DFT results

Task: estimate the r2SCAN+rVV10 result for CO2 in Cmce (at 1 GPa).
Answer: mean atomic volume 13 Å³ per atom
Experimentally, CO2 (Pa-3) at ambient pressure has a volume of 14.82 Å³/atom (150 K, diffraction).

Task: estimate the rev-vdW-DF2 result for VHf₂Se₄Te₂ in C2/m.
Answer: mean atomic volume 25 Å³ per atom

Q: What does rVV10 give for CS₁₄ in R3̄m (biaxially strained by -1.5% in the (0001) plane)?
A: The mean atomic volume is 25 Å³ per atom.
In experiments on unstrained CS14 (R-3m), the volume is 25.30 Å³/atom (diffraction).

Task: estimate the SevenNet-l3i5 (machine-learned potential) result for SnLa₂SrO₆ in R3 (ordered R3 structure with 67% unlike-atom pairs) (remark: doubtful: a label or description may not fit the structure that was computed).
Answer: mean atomic volume 16 Å³ per atom

Q: What does PBEsol give for HgCu₂SiO₄ in Pmn2₁?
A: The mean atomic volume is 12 Å³ per atom.

Q: What does HSE06 give for VInCd₂As₄ in I4̄ (biaxially strained by -0.75% in the (001) plane)?
A: The mean atomic volume is 26 Å³ per atom.

Q: What does PBEsol give for MnCoAl in I4mm?
A: The mean atomic volume is 12 Å³ per atom.

Q: What does PET-OMat-S (machine-learned potential) give for CeGa in Cmcm?
A: The mean atomic volume is 26 Å³ per atom.

Task: estimate the PBEsol result for Ni₄PdIrGe₄Si₂ in I4mm.
Answer: mean atomic volume 14 Å³ per atom

Q: What does r2SCAN-L give for Al₇InN₂P₆ in Pmm2?
A: The mean atomic volume is 18 Å³ per atom.

Task: estimate the PBEsol result for Cu3Sc3SiSe8 in P-4.
Answer: mean atomic volume 24 Å³ per atom

Q: What does OFR2 give for Au₂CeSi₂ in I4/mmm?
A: The mean atomic volume is 19 Å³ per atom.
Measurements on it find a volume of 18.89 Å³/atom (diffraction).